Q: What does GGA-PBEsol give for Mg<sub>2</sub>MoB<sub>6</sub> in P6/mmm?
A: The heat of formation is -0.25 eV per atom.

Task: estimate the GGA-PBE result for RhCo<sub>4</sub>Ni in Cm (+1% biaxial strain in the (001) plane).
Answer: a-axis lattice constant 9.371 Å, lattice constant b 2.596 Å, lattice parameter c 5.956 Å, density 9.433 g/cm^3, mean NN distance 2.477 Å and shortest Ni nearest-neighbour distance 2.450 Å

Task: estimate the optB86b-vdW result for Y2Sc5InN8 in C222.
Answer: CBM effective mass 0.26 m₀

When Ni (Fm-3m) is measured, the ordered moment is 0.6 μB (fcc, for Ni, 0 K, neutron diffraction).
Q: What does PW91 give for Ni (remark: doubtful)?
A: The largest on-site spin moment is 0.012 Bohr magnetons.

Experiment gives unstrained Fe3PO7 (R3m) a volume of 11.54 Å³/atom (diffraction).
Q: What does GGA-PBEsol give for grattarolaite (Fe<sub>3</sub>PO<sub>7</sub>) (-0.75% biaxial strain in the (0001) plane) (remark: not the ground state)?
A: The volume per atom is 11.7 Å³ per atom.

Experimentally, unstrained ZrN (NaCl type, Fm-3m) has a band gap of 0 eV (a metal, no gap).
Q: What does GGA-PBEsol give for ZrN in P6<sub>3</sub>/mmc (+0.5% uniaxial strain along [0001])?
A: The calculated bandgap energy is 0.00 eV.

In experiments on PtCo (P4/mmm), the formation enthalpy is -25 kJ/mol (thermochemical compilation).
Task: estimate the optB86b-vdW result for L11 PtCo in R-3m (remark: not the ground state; doubtful: it includes the strain energy of another functional's geometry).
Answer: heat of formation 0.03 eV per atom

Q: What does PET-OMat-S (machine-learned potential) give for Nb6AlIn in Pm-3?
A: The volume per atom is 18.3 Å³ per atom.

Task: estimate the PBE+D3(BJ) result for TaReS3Se in P3m1.
Answer: net magnetic moment μ 0.04 μ_B/atom

Q: What does GGA-PBEsol give for K2CuFeCl6 in P4/mmm (remark: doubtful: it includes the strain energy of another functional's geometry)?
A: The heat of formation is -1.19 eV per atom.

Q: What does GGA-PBE give for BaPbZr<sub>2</sub>O<sub>6</sub> in Amm2?
A: The reciprocal of the direction-averaged inverse hole effective mass is 1.642 m₀.

Task: estimate the AM05 result for TiNbC2 in R-3m (remark: doubtful: it includes the strain energy of another functional's geometry).
Answer: heat of formation -0.82 eV per atom

As measured, unstrained TiH2 (I4/mmm) has a volume of 7.25 Å³/atom (diffraction).
Task: estimate the vdW-DF2 result for tetragonal TiH<sub>2</sub> (+1.6% biaxial strain in the (001) plane).
Answer: volume per atom 7.7 Å³ per atom

Q: What does DFT-LDA give for Fe5Co4Pd in P4/mmm?
A: The average DOS within approximately ±0.2 eV of the Fermi level is 0.839 states/eV per atom, the spin polarization near E<sub>F</sub> is -60.61 % and the largest on-site spin moment is 2.693 Bohr magnetons.

Q: What does GFN1-xTB (tight binding) give for SnGe<sub>3</sub> in Cmcm (remark: without LO-TO splitting)?
A: The highest Γ-point phonon frequency is 246 cm^-1.

Q: What does r2SCAN+D3(BJ) give for Al<sub>2</sub>Ga<sub>6</sub>Te<sub>3</sub>Se<sub>3</sub>S<sub>2</sub> in Pm (at 1.5 GPa)?
A: The volume per atom is 24.8 Å³ per atom.

Task: estimate the MACE-MPA-0 (machine-learned potential) result for HfZrTi2N4 in Fmmm.
Answer: volume per atom 10.9 Å³ per atom

Q: What does PET-OMAD-S (machine-learned potential) give for RhSe<sub>2</sub> in P6<sub>3</sub>/mmc (remark: doubtful: it includes the strain energy of another functional's geometry)?
A: The energy relative to the pyrite phase is 311.7 meV per atom.

Task: estimate the GW (G0W0@PBE) result for BiSb<sub>3</sub>Se<sub>4</sub>Te<sub>2</sub> in Pm (+2.4% biaxial strain in the (001) plane).
Answer: calculated bandgap energy 0.37 eV

Q: What does MACE-MPA-0+D3(BJ) (machine-learned potential) give for GeSiO<sub>4</sub> in P312?
A: The heat of formation is -2.37 eV per atom.

Q: What does MS2 give for a nanosheet of VSSe (on the lattice of MoSSe)?
A: The largest on-site spin moment is 1.008 Bohr magnetons.

Q: What does GGA-PBEsol give for YTaO<sub>4</sub> in I-4m2?
A: The lowest q = 0 optical phonon frequency ν<sub>opt</sub> (minus sign if imaginary) is 11.99 cm^-1 and the average ε<sub>∞</sub> is 4.506.

In experiments on CdSe (F-43m), the density is 5.66 g/cm³ (zinc blende) and a = 6.077 Å (zinc blende, perpendicular to surface, X-ray diffraction).
Task: estimate the GGA-PBEsol result for zinc-blende CdSe in F-43m.
Answer: density 5.640 g/cm^3, mean NN distance 2.635 Å, a-axis lattice constant 6.086 Å and ⟨d⟩ from the Se site to its 4 NNs 2.635 Å

Q: What does GGA-PBEsol give for Si2CGe in I-42d?
A: The lowest q = 0 optical phonon frequency ν<sub>opt</sub> (minus sign if imaginary) is 146.5 cm^-1.

Q: What does GGA-PBEsol give for a nanosheet of InCl<sub>3</sub> (remark: without LO-TO splitting)?
A: The highest Γ-point phonon frequency is 295 cm^-1.

Q: What does DFT-LDA give for PbZn2I6 in R3m?
A: The reciprocal of the direction-averaged inverse hole effective mass is 0.784 m₀.

Q: What does GGA-PBE give for Li5Ni9P7 in P-6?
A: The heat of formation is -0.65 eV per atom.

Q: What does AM05 give for Mn<sub>4</sub>InAlB<sub>4</sub> in Cmmm (spins alternating (100) planes)?
A: The average DOS within approximately ±0.4 eV of the Fermi level is 0.712 states/eV per atom and the largest on-site spin moment is 0.001 Bohr magnetons.

Q: What does PBE+D3(BJ) give for GaAlP<sub>2</sub> in P3m1 (+0.5% uniaxial strain along [0001])?
A: The reciprocal of the direction-averaged inverse hole effective mass is 0.325 m₀, the strain energy E<sub>s</sub> is 0.255 meV per atom and the longitudinal stress in uniaxial tension (+) or compression (−) is 0.837 GPa.

Q: What does GLLB-SC give for spinel CdAl<sub>2</sub>O<sub>4</sub>?
A: The CBM effective mass is 0.37 m₀.

Q: What does SevenNet-0 (machine-learned potential) give for Pt<sub>5</sub>TlSi in P4/mmm (+2.25% biaxial strain in the (001) plane, other dimensions held)?
A: The strain energy E<sub>s</sub> is 19.25 meV per atom and the ⟨σ<sub>∥</sub>⟩ (tension positive) is 7.714 GPa.

Q: What does GGA-PBE give for GeSiC2 in P-4m2 (-0.75% biaxial strain in the (001) plane)?
A: The a-axis lattice constant is 3.154 Å, the lattice parameter c is 4.508 Å, the density is 4.619 g/cm^3, the mean NN distance is 1.921 Å, the shortest Si nearest-neighbour distance is 1.902 Å and the maximum distance from Si to its first-shell neighbors is 1.902 Å.